Within GFN1-xTB (tight binding), 1T-PtS2 is found to have a volume of 16 Å³/atom. In the lab, PtS2 (P-3m1) shows a volume of 18.26 Å³/atom (diffraction).

Within r2SCAN meta-GGA, Cd replacing Ga (Cd_Ga) in orthorhombic LaGaO3 (on 1 of 8 sublattice sites) is found to have a net spin moment of the cell of 1 μB and a largest spin moment on one atom of 0.131 μB.

Within r2SCAN meta-GGA, a neutral Li interstitial in BaMnS2O8 in P321 (36-atom cell) is found to have a largest shift of a host atom of 0.287 Å.

Within r2SCAN meta-GGA, Si5CGe4 in Cm is found to have a density of states within about 0.2 eV of the Fermi level of 0.039 states/eV per atom.

Within HSE06 hybrid DFT, Ta5Mo3 in C2/m (remark: doubtful: it includes the strain energy of another functional's geometry) is found to have a formation energy of -0.2 eV/atom.

Within r2SCAN meta-GGA, Pb substituting for Nb in Nb2GaC MAX phase in P63/mmc (1 in 16) is found to have a density of states within about 0.4 eV of the Fermi level of 0.418 states/eV per atom.

SrYLuF8 in C2 was studied in PET-MAD-S 1.6 (machine-learned potential), where its shear modulus (Hill average) equals 33.85 GPa, its Young's modulus (Hill average) equals 90.47 GPa, its highest zone-centre vibration of the computed cell equals 457.2 cm⁻¹, its energy of mixing from SrY2F8 and SrLu2F8 in the C2/m structure equals 1.336 meV/atom, its Poisson's ratio (Hill average) equals 0.337 and its longitudinal speed of sound in a polycrystal equals 4.833 km/s.

ScIn3Zn2N2 in Amm2 was studied in r2SCAN meta-GGA (remark: doubtful: the cell and its end members may not have kept one structure), where its energy of mixing from Sc2ZnN and In2ZnN in the Cmcm structure equals -69.18 meV/atom.

Within optB88-vdW, Ti4CN3 in P2/c is found to have a calculated band gap of 0.0 eV.

Ru2Ni3Al5 in Cmmm was studied in DFT (PBEsol), where its volume equals 12 Å³/atom.

a (1 0 0)-oriented In3BiTe4 surface in I4/mmm (6.2 Å slab) was studied in HISS (remark: doubtful: it includes the strain energy of another functional's geometry), where its surface energy equals 0.2 J/m2.

A neutral Ni vacancy (site 1 of 5) in MnNi14As in P4/mmm (32-atom cell) was studied in r2SCAN meta-GGA, where its mean outward shift of the defect site's first shell of neighbours equals -0.038 Å and its largest shift of a host atom equals 0.059 Å.

Bi replacing Cu (Bi_Cu) in stannite-type Cu2ZnSnS4 (on 1 of 10 sublattice sites) was studied in DFT (PBEsol), where its substitution energy equals 2.5 eV.

Ni6TiSi4 in P-6m2 was studied in vdW-DF-C09, where its density of states within about 0.4 eV of the Fermi level equals 0.534 states/eV per atom.

Within DFT (PBEsol), V2FeGa in Ama2 is found to have an elastic Debye temperature of 537.0 K.

Rb2MgMnF6 in P4/mmm was studied in DFT (PBEsol) (remark: not the ground state), where its shear modulus (Hill average) equals 37.64 GPa, its Young's modulus (Hill average) equals 96.12 GPa, its elastic constant C11 equals 122.2 GPa, its elastic constant C12 equals 47.41 GPa, its elastic constant C13 equals 45.84 GPa and its elastic constant C33 equals 123.8 GPa.

Within DFT (PBEsol), a (1 1 0)-oriented Zn2OSe surface in I-42d (5.4 Å slab) is found to have an electron affinity of 4.2 eV.

Ca2Mg3Ag in P63/mmc was studied in DFT (PBEsol), where its density of states within about 0.4 eV of the Fermi level equals 0.625 states/eV per atom.

Within r2SCAN meta-GGA, a neutral missing O atom (v_O) (site 3 of 8) in Mg3Zn5O8 in Pm (supercell size: 32 atoms) is found to have a mean outward shift of the defect site's first shell of neighbours of -0.067 Å and a largest shift of a host atom of 0.296 Å.

a (1 1 1)-oriented Cs2NpBr6 surface in Fm-3m (6.3 Å slab) was studied in HSE06 hybrid DFT, where its electron affinity equals 3.8 eV.

Within HSE06 hybrid DFT, a (0 1 0)-oriented Ca3YHf2As6 surface in C2/m (11.9 Å slab) is found to have a calculated band gap of 0.0 eV.

The (110) surface of ZrAg4 in I4/m (4.6 Å film) was studied in r2SCAN meta-GGA, where its surface energy equals 1.2 J/m2.

Within DFT (PBEsol), a neutral Co-on-Ac antisite in Ac2CoSnO6 in C2/m (30-atom cell) (remark: not the ground state) is found to have a net spin moment of the cell of 13 μB and a largest spin moment on one atom of 2.639 μB.

Within HISS, SnSe in P2_1/m is found to have a calculated band gap of 0.7 eV. When SnSe (phase not stated) is measured, the band gap is 0.9 eV (indirect, bulk).